{"formula": "ordered In₀.₄Al₀.₆Sb₀.₄As₀.₆", "sg": "Cm, #8", "case": "Te(Sb) center (next to 1 Al and 3 In), 1 in 6", "xc": "DFT (LDA)", "theoretical electronic gap between occupied and empty levels [eV]": 0.000}
{"formula": "Hf-Pd compound Hf₂Pd", "sg": "I4/mmm, #139", "xc": "DFT (r2SCAN)", "theoretical E_gap [eV]": 0.00}
{"formula": "(11-20) VTiCN surface", "sg": "R3m, #160", "case": "5.8 Å film", "xc": "vdW-DF2", "density of electronic states g(E) within roughly 0.2 eV on either side of the Fermi level [states/eV per atom]": 0.595}
{"formula": "FeB-type MnB", "sg": "Pnma", "measured": "saturation moment per atom = 0.96 μB (0 K)", "xc": "revPBE", "magnetic moment per atom [μ_B/atom]": 0.92}
{"formula": "(010) ordered Hf₀.₅Ti₀.₅Si surface", "sg": "P2₁/m, #11", "case": "3.7 Å film", "xc": "WC", "density of electronic states g(E) within roughly 0.2 eV on either side of the Fermi level [states/eV per atom]": 0.747}
{"formula": "Hf₄CP₄", "sg": "I4/mmm, #139", "xc": "PET-OMat-S+D3(BJ) (machine-learned potential)", "formation energy per atom [eV per atom]": -0.48}
{"formula": "Hf₃Fe₃Pb₂Ge (hafnium iron lead germanide)", "sg": "P-6, #174", "xc": "DFT-PBEsol", "magnetic moment per atom [μ_B/atom]": 0.49}
{"formula": "FeCoB₂ (iron cobalt boride)", "sg": "Amm2, #38", "case": "(010) slab, 8.6 Å film", "xc": "MACE-MPA-0 (machine-learned potential)", "surface energy per unit area [J m⁻²]": 2.64}
{"formula": "1T-HfS2", "sg": "P-3m1", "xc": "PBE+D3(BJ)", "stiffness matrix element C44 [GPa]": 12.10, "VRH Poisson's ratio": 0.209}
{"formula": "Re₂RuPtSi₂ (rhenium ruthenium platinum silicide)", "sg": "Pmn2₁, #31", "xc": "DFT-PBEsol", "lattice parameter along the a axis [Å]": 3.941, "b [Å]": 5.852, "cell length c [Å]": 7.090}
{"formula": "AuAsO4", "sg": "C2/c", "xc": "DFT-PBE", "theoretical E_gap [eV]": 1.79}
{"formula": "ordered Sr₀.₂₅Ca₀.₇₅O", "sg": "C2/m, #12", "xc": "DFT-PBEsol", "smallest interatomic separation [Å]": 2.356}
{"formula": "galena (lead(II) sulfide)", "case": "(001) slab, 9.0 Å film", "measured": "PbS (Fm-3m): ionisation energy = 5 eV (photoemission threshold)", "xc": "DFT-PBE", "VBM depth below vacuum [eV]": 4.50}
{"formula": "(100) ordered Si₀.₅Ge₀.₅O₂ surface", "sg": "P2₁, #4", "case": "4.4 Å film", "xc": "DFT-PBE", "CBM depth below vacuum [eV]": 4.49}
{"formula": "theta-aluminum oxide", "measured": "volume = 9.37 Å³/atom (diffraction)", "xc": "DFT-PBE", "cell volume per atom [Å³ per atom]": 9.6}
{"formula": "CdNiSe₂ (cadmium nickel selenide)", "sg": "R3m, #160", "case": "(11-20) slab, 4.1 Å film", "xc": "DFT-PBE", "magnetic moment per atom [μ_B/atom]": 0.18}